DFT results

SnSi5C6 (space group Cm), -0.75% uniaxial strain along [001]
functional: HSE06@PBE
calculated lowest direct bandgap: 3.218 eV

monoclinic potassium hexachlorostannate
functional: DFT (PBE)
cell volume per atom: 30.8 Å³/atom
observed: K2SnCl6 (P4/mnc): volume 27.61 Å³/atom (diffraction)

Ba₂TiPbO₆ (space group P4/mmm), under 16 GPa pressure
functional: DFT (PBEsol)
unit-cell edge length a: 4.026 Å
unit-cell edge length c: 8.005 Å
mass per unit volume: 8.008 g/cc
average distance from each atom to its closest neighbor: 2.124 Å
minimum first-shell distance around Pb: 2.013 Å
d_max from Pb to its first coordination shell: 2.130 Å

CaMgOS (space group R3m), under 7.5 GPa pressure
functional: HSE06@PBE
calculated lowest direct bandgap: 3.485 eV

InAlN2 (space group Pmc21), +1.6% biaxial strain in the (001) plane
functional: DFT (PBE)
unit-cell edge length a: 3.375 Å
unit cell dimension b: 5.909 Å
unit-cell edge length c: 5.373 Å
mass per unit volume: 5.263 g/cc
average distance from each atom to its closest neighbor: 1.986 Å
minimum first-shell distance around Al: 1.904 Å

In₂GaAl₃As₆ (space group P3m1)
functional: DFT (PBE)
elastic-constant Debye temperature TD: 304.3 K

hexagonal GeSb2Te4 (space group R-3m)
functional: rev-vdW-DF2
cell volume per atom: 31.1 Å³/atom

Cr2S3 (space group R-3)
functional: DFT-LDA
net spin moment: 0.00 μB/atom

cubic Laves phase NaPt₂, under 2.5 GPa pressure
functional: DFT (PBEsol)
unit-cell edge length a: 7.433 Å
mass per unit volume: 13.36 g/cc
average distance from each atom to its closest neighbor: 2.779 Å
observed: NaPt2 (C15 Cu2Mg type, Fd-3m) at ambient pressure: a = 7.48 Å

VTi3Si2Ge2 (space group Pm), on the lattice of HfTi3Si2Ge2
functional: DFT (PBEsol)
electronic DOS in a window of about ±0.2 eV centered on the Fermi energy: 0.577 states/eV per atom

diphosphorus triselenide, ultrathin sheet, uniaxial strain εyy = +2%, y in-plane and ⊥ shortest lattice vector
functional: DFT (PBE)
ionisation energy: 5.35 eV

Sn₂Ge₃Si₃ (space group Pm), biaxially strained by +2.4% in the (001) plane
functional: GFN1-xTB (tight binding)
cell volume per atom: 25.9 Å³/atom

Cu₂HgO₄ (space group I4₁/amd)
functional: PBE+U
calculated Eg: 0.80 eV

Ti₂MnFe (space group P4/mmm), biaxially strained by +0.75% in the (001) plane
functional: DFT (PBE)
unit-cell edge length a: 2.989 Å
unit-cell edge length c: 5.922 Å
mass per unit volume: 6.480 g/cc
average distance from each atom to its closest neighbor: 2.581 Å
minimum first-shell distance around Fe: 2.581 Å
d_max from Fe to its first coordination shell: 2.581 Å

MnFe₂Ni₉ (space group P3̄m1), biaxially strained by +0.75% in the (0001) plane
functional: DFT (PBEsol)
cell volume per atom: 10.8 Å³/atom

GaAl₆PAs₆ (space group Imm2)
functional: DFT (PBE)
remark: doubtful
electron band mass: 0.36 m0

PbNbO₃ (space group Pm3̄m), lattice fixed to that of BaNbO₃
functional: DFT (PBEsol)
electronic DOS in a window of about ±0.2 eV centered on the Fermi energy: 0.403 states/eV per atom

TeSMo₂O₁₂ (space group I4mm)
functional: DFT (PBE)
electron band mass: 1.47 m0

NaInBr4 (space group P3m1), -1% uniaxial strain along [11-20]
functional: PBE+D3(BJ)
E_strain: 0.176 meV per atom
uniaxial stress (tension positive): -0.198 GPa

cubic Laves phase ZrZn₂
functional: DFT (PBEsol)
electronic DOS in a window of about ±0.2 eV centered on the Fermi energy: 1.234 states/eV per atom
Voigt–Reuss–Hill shear modulus: 58.37 GPa
E_VRH: 150.2 GPa
single-crystal elastic constant C11: 194.2 GPa
single-crystal elastic constant C12: 78.87 GPa
single-crystal elastic constant C44: 58.83 GPa

In₃Ga₂P₃As₂ (space group Imm2), biaxially strained by -0.5% in the (001) plane
functional: DFT (PBEsol)
d_max from In to its first coordination shell: 2.599 Å
out-of-plane strain normal to (001): 0.511 %

carbon (space group Fd3̄m)
functional: DFT (PBE)
compression modulus: 436 GPa
observed: bulk modulus 442 GPa (cubic, 298 K)

PZT 50/50 (space group P4/mmm)
functional: HSE06 hybrid DFT
calculated Eg: 3.32 eV

Sn₂Si₃Ge₅ (space group Imm2), under uniaxial strain of +1.5% in the [010] direction
functional: DFT-LDA
calculated Eg: 0.21 eV

InGaScAlSe₆ (space group R3)
functional: DFT (PBE)
calculated Eg: 0.85 eV

GaSn₃ (space group Fm3̄m), under 6 GPa pressure
functional: CHGNet 0.3.0 (machine-learned potential)
cell volume per atom: 23.0 Å³/atom

YRu₄Al₈ (space group I4/mmm)
functional: RPBE
calculated Eg: 0.00 eV

SnSi2 (space group P3m1)
functional: GFN1-xTB (tight binding)
cell volume per atom: 25.2 Å³/atom

Fe₃Pt₃Pd₂Ni₄ (space group Pmm2)
functional: EAM (force field)
Voigt–Reuss–Hill shear modulus: 53.35 GPa
E_VRH: 145.6 GPa
isotropic Poisson ratio (VRH): 0.364
isotropic aggregate VP: 4.348 km s⁻¹
isotropic aggregate VS: 2.009 km s⁻¹
elastic-constant Debye temperature TD: 289.8 K

Sb₂STe₂ (space group R3m)
functional: PBE+D3(BJ)
E_f: -0.17 eV atom⁻¹

montroydite (mercuric oxide), applied [001]–[100] shear of +2.25%
functional: HSE06@PBE
calculated Eg: 2.18 eV
observed: unstrained HgO (Pnma): band gap 2.21 eV (300 K)

LaCr3B4O12 (space group R32)
functional: r2SCAN meta-GGA
net spin moment: 0.45 μB/atom